Computed values

We ran PBEsol on Sc3ZnC (space group Cmcm) and found that its bulk elastic modulus is 84 GPa.

We ran PET-OMat-S (machine-learned potential) on wolframite-type FeVO$_{4}$ (space group P2/c) (remark: not the ground state) and found that its bulk elastic modulus is 189 GPa. In the lab, it shows a bulk modulus of 174 GPa (high-pressure powder XRD).